Crystal  Symmetry  System  Theory  Remark  Result  experiment
Ga3Al5P6As2  Pm  neutral As-on-P antisite (site 1 of 6), relative to the pure elements, supercell of 32 atoms  DFT (PBEsol)  -  E_f 0.3 eV  -
MoRu5  P-6m2  substitutional Ni impurity at the Ru site (site 4 of 6), dopant: Ni, 10%  BLYP  -  near-Fermi-level density of states (DOS, window half-width ≈ 0.4 eV) 0.984 states/eV per atom  -
CaAu4Ag2 (101)  I4/mmm  thickness t = 4.3 Å  r2SCAN meta-GGA  -  average nearest-neighbor distance 2.846 Å; height difference between the highest and lowest nuclei in the film 2.476 Å; smallest interatomic separation 2.783 Å  -
MgTaRh2  I4/mmm  -  PET-OMAD-S (machine-learned potential)  without LO-TO splitting  top zone-centre optical mode 324 cm^-1  -
Sr3CaZr4O12  Pm  -  HSE06 hybrid DFT  doubtful: it includes the strain energy of another functional's geometry  mixing energy relative to SrZrO3 and CaZrO3 in the Pnma structure 6.562 meV/atom  -
Y2PTe  R3m  -  DFT (PBEsol)  -  c33 150.4 GPa; c44 62.89 GPa; νH 0.237  -
NiSe (110)  P42/mnm  thickness t = 9.1 Å  DFT (PBEsol)  -  γ_surf 1.3 J/m2  -
RbKSe5  Cm  -  DFT (PBEsol)  -  shear sound speed (polycrystalline) 1.587 km/s; Debye temperature (elastic) 171.6 K  -
TiNbWN3  P3m1  neutral Ti-on-W antisite, 24-atom cell, from the pure elements  DFT-LDA  doubtful: it includes the strain energy of another functional's geometry  E_f -2.8 eV  -
KSnH  Ama2  (100) surface, 11.7 Å film  sX-LDA  doubtful: it includes the strain energy of another functional's geometry  γ_surf 0.5 J/m2  -
α-MoB2  P6/mmm  substitutional Sb impurity at the Mo site, 1 of 18 replaced  r2SCAN meta-GGA  -  a 3.028 Å; lattice parameter c 3.374 Å; average distance from the dopant site to its 12 nearest neighbors 2.471 Å; ΔV_atom/V_atom 2.236 %  -
BaIrGa2  P63/mmc  Zn substituting for Ga, 1 in 16  HSE06 hybrid DFT  -  substitution energy 0.6 eV  -
V3Mo  Immm  -  MACE-MPA-0 (machine-learned potential)  -  formation energy from the elements -0.1 eV per atom  -
MoPd2  I4/mmm  substitutional Cu impurity at the Pd site, 1 of 18 replaced  DFT (PBEsol)  -  near-Fermi-level density of states (DOS, window half-width ≈ 0.4 eV) 0.723 states/eV per atom  -
Pt3Pd7  C2/m  -  r2SCAN meta-GGA  -  volume 15 Å³ per atom  -
anatase TiO2 (101)  -  thickness t = 10.5 Å  HSE12s  -  EA 4.4 eV  TiO2 (anatase, I41/amd): electron affinity 3.9 eV
Sc4AgZnGa2  R-3m  neutral vacant Ga site, relative to the pure elements, supercell of 32 atoms  r2SCAN meta-GGA  -  E_f 2.5 eV  -
MgPt2Al  I4/mmm  Ag substituting for Mg, 1 in 8  HSE06 hybrid DFT  -  near-Fermi-level density of states (DOS, window half-width ≈ 0.4 eV) 0.193 states/eV per atom  -
Ta2WCu (110)  P4/mmm  thickness t = 9.2 Å  HSE03  -  near-Fermi-level density of states (DOS, window half-width ≈ 0.2 eV) 0.669 states/eV per atom  -
ScNiAl  P-62m  (10-10) surface, 11.8 Å film  r2SCAN meta-GGA  -  γ_surf 1.9 J/m2  -
NaMgIrH6  F-43m  neutral H vacancy, 36-atom cell  DFT-LDA  doubtful: the moment doesn't fit the electron count, so bands are partly filled on this k-mesh  M_tot per cell 0.851 Bohr magnetons; largest single-site spin moment (m_max) 0.228 Bohr magnetons  -
La4SiGeBr4  P2/m  -  rev-vdW-DF2  -  formation energy from the elements -1.6 eV per atom  -
RbMgBi  P4/nmm  (100) surface, 9.9 Å film  DFT-LDA  -  calculated band-gap energy 0.4 eV  -
NpAu2Si2 (100)  I4/mmm  thickness t = 4.2 Å  r2SCAN meta-GGA  doubtful: it includes the strain energy of another functional's geometry  γ_surf 1.1 J/m2  -
SrCa2Cu2  Cc  neutral vacant Ca site (3-fold site), 30 atoms/cell  vdW-DF2  -  near-Fermi-level density of states (DOS, window half-width ≈ 0.4 eV) 0.664 states/eV per atom  -
MnTiO3 (100)  Pnma  thickness t = 10.6 Å  rigid-ion Morse (force field)  not the ground state  γ_surf 1.7 J/m2  -
VP2O7  P1  neutral O vacancy (site 2 of 4), 40-atom cell  r2SCAN meta-GGA  -  calculated width of the largest electronic gap close to EF 1.591 eV; calculated energy gap between occupied and unoccupied states 1.591 eV  -
NaPrO2  I41/amd  -  DFT (PBEsol)  -  a 4.706 Å; lattice parameter c 10.72 Å; density 5.480 g/cm³; average nearest-neighbor distance 2.362 Å; mean bond length at the O site for 5-fold coordination 2.372 Å  a = 4.762, c = 10.961 Å (α-LiFeO2 type)
HfTa5Mo6  Immm  neutral O interstitial, 24-atom cell, from the pure elements  rMS-RPBEl  doubtful: it includes the strain energy of another functional's geometry  E_f -2.3 eV  -
TiIrO4  I41md  -  HSE12s  -  calculated band-gap energy 0.0 eV  -
hcp Fe  P63/mmc  substitutional Sn, 1 of 36 replaced  WC  -  near-Fermi-level density of states (DOS, window half-width ≈ 0.4 eV) 1.380 states/eV per atom; spin polarization near the Fermi level -45.21 %; M_tot per cell 89.2 Bohr magnetons; largest single-site spin moment (m_max) 2.632 Bohr magnetons  -
tetradymite-type Sb2SeTe2  R-3m  Pb substituting for Sb, 1 in 14  HSE06+D3(BJ)  -  calculated width of the largest electronic gap close to EF 0.408 eV; calculated energy gap between occupied and unoccupied states 0.000 eV  undoped Sb2SeTe2 (R-3m): band gap 0.34 eV (296 K, optical transmission)